At the r2SCAN+rVV10 level, Pb2Sc5Ti2N6 [P6_3/mmc] shows a volume of 13.4 Å³ per atom.

At the r2SCAN level, YHfAg6 [P4mm] shows a volume of 19.2 Å³ per atom.

According to r2SCAN+rVV10, Mg2Sc7InTiTe14Se2 [R3m] has a volume of 30.6 Å³ per atom.

At the r2SCAN+rVV10 level, orthorhombic BaZn2As2 shows a volume of 22.8 Å³ per atom. In the lab, BaZn2As2 (Pnma) shows a volume of 23.19 Å³/atom (diffraction).

According to r2SCAN+rVV10, ZrSeS [F-43m] has a volume of 24.8 Å³ per atom.

According to PBEsol, Zr3Ta3C [Fd-3m] has a volume of 17.8 Å³ per atom.

At the r2SCAN level, niobium oxyphosphate [Pca2_1] shows a volume of 14.3 Å³ per atom. Experiment gives NbO(PO4) (P4/n) a volume of 11.97 Å³/atom (298 K, diffraction).

According to r2SCAN+rVV10, (H3O)8NiSn3Cl24·32H2O [P-1] has a volume of 10.9 Å³ per atom.